Within SevenNet-0 (machine-learned potential), Nb2VW3 in Cmmm, No. 65 is found to have an incompressibility of 249 GPa. TiSiO4 in Cmmm (on the lattice of HfSiO4) was studied in MACE-MPA-0 (machine-learned potential), where its incompressibility equals 146 GPa. In the lab, unstrained InAs (F-43m) shows a bulk modulus of 57.9 GPa (from measured elastic constants). indium monoarsenide in P6_3mc, No. 186 (in the InSb lattice) was studied in PBEsol, where its incompressibility equals 17 GPa. Within PBEsol, PbSrF4 in R-3m, No. 166 is found to have an incompressibility of 75 GPa. Within EAM (force field), Fe2CoPt5Ni2 in P4mm is found to have an incompressibility of 216 GPa. Within PET-OMat-S+D3(BJ) (machine-learned potential), VAl3O6 in R3, No. 146 is found to have an incompressibility of 227 GPa. Ni3Sn3Si in Cm, No. 8 was studied in PET-OMat-S (machine-learned potential), where its incompressibility equals 105 GPa. Within SevenNet-0 (machine-learned potential), Fe2MnNi5 in Pmmm, No. 47 is found to have an incompressibility of 143 GPa. B2 AgZn was studied in PET-OMAD-S (machine-learned potential), where its incompressibility equals 107 GPa. Hf2Si3C5 in P3m1, No. 156 was studied in PET-OMAD-S+D3(BJ) (machine-learned potential), where its incompressibility equals 182 GPa. Within SevenNet-l3i5 (machine-learned potential), LuTeF in R-3m, No. 166 is found to have an incompressibility of 57 GPa. Measurements on Na (Im-3m) find a bulk modulus of 6.8 GPa (isothermal). elemental sodium in Im-3m, No. 229 was studied in PET-OMat-S (machine-learned potential), where its incompressibility equals 8 GPa. Within PBE, B3PAsSb in P3m1, No. 156 is found to have an incompressibility of 125 GPa. Within PET-MAD-S 1.6+D3(BJ) (machine-learned potential), wurtzite germanium carbide (wurtzite input cell) is found to have an incompressibility of 182 GPa. Ta2CSi in R-3m, No. 166 was studied in PET-MAD-S 1.6 (machine-learned potential), where its incompressibility equals 207 GPa. Within LDA, InGaNAs in R3m, No. 160 is found to have an incompressibility of 77 GPa.